First-principles data

DFT-PBE run on HfZrN2 (space group P-6m2) finished: E_f = -1.72 eV atom⁻¹
DFT (LDA) run on Au3Zn (space group R-3m) finished: V/N = 15.9 Å³/atom; vs experiment: Au3Zn (Cmce): volume = 16.26 Å³/atom (diffraction)
PW91 run on HfTiSe4, sheet, +2.25% in-plane biaxial strain finished: calculated energy gap = 0.16 eV
revPBE+D3 run on GaAlP2 (space group R3m) (remark: doubtful: it includes the strain energy of another functional's geometry) finished: E_f = -0.55 eV atom⁻¹
MACE-MPA-0 (machine-learned potential) run on HfZr2GeO8 (space group I-4) finished: V/N = 11.3 Å³/atom
PET-OMAD-S (machine-learned potential) run on stannite Cu2CdGeSe4 (space group I-42m) finished: V/N = 22.6 Å³/atom
DFT-PBEsol run on CuGaW2O8 (space group P2) finished: lowest optical-branch frequency at the BZ center (negative for an imaginary mode) = 95.18 cm⁻¹
DFT (LDA) run on RbBi2 (space group Fd-3m), on the lattice of KBi2 (remark: doubtful) finished: density of states within about 0.2 eV of the Fermi energy = 0.639 states/eV per atom
DFT-PBEsol run on copper(I) bromide, sheet finished: lowest optical-branch frequency at the BZ center (negative for an imaginary mode) = 59.10 cm⁻¹
PW91 run on TiTaNi3Al3 (space group R3m) (remark: doubtful: it includes the strain energy of another functional's geometry) finished: E_f = -0.41 eV atom⁻¹
MACE-MPA-0 (machine-learned potential) run on Ba3SrO2Br4 (space group Cm) finished: E_f = -2.56 eV atom⁻¹
DFT-PBEsol run on VWN2 (space group Imm2), (010) in-plane biaxial strain of +1% finished: density of states within about 0.2 eV of the Fermi energy = 0.516 states/eV per atom, average Fermi velocity = 3.851 10⁵ m/s, elastic strain energy = 4.451 meV/atom, ⟨σ∥⟩ (tension positive) = 7.662 GPa
EAM (force field) run on ZrNi3 (space group Pm-3m) finished: longitudinal wave velocity of the polycrystalline aggregate = 4.904 km s⁻¹, aggregate shear-wave velocity VS = 2.532 km s⁻¹, θD from the mean sound velocity = 360.7 K
DFT-r2SCAN run on rock salt scandium phosphide (space group Fm-3m) finished: Voigt-Reuss-Hill Poisson ratio ν_VRH = 0.221, longitudinal wave velocity of the polycrystalline aggregate = 7.653 km s⁻¹, aggregate shear-wave velocity VS = 4.580 km s⁻¹, θD from the mean sound velocity = 567.4 K
DFT-PBE run on cubic PTO finished: K0 = 172 GPa; vs experiment: PbTiO3 (tetragonal perovskite, P4mm): bulk modulus = 82.4 GPa (298 K, Birch-Murnaghan fit with K0' fixed at 4, high-pressure X-ray diffraction)
DFT (LDA) run on CoNi2Al3 (space group P4/mmm), (001) in-plane biaxial strain of +1% finished: magnetic moment per atom = 0.03 μ_B/atom